DFT results

We ran r²SCAN+rVV10 on AuRbS in #187 and found that its volume is 26.1 Å³ per atom. When AuRbS (Cmcm) is measured, the volume is 29.63 Å³/atom (diffraction).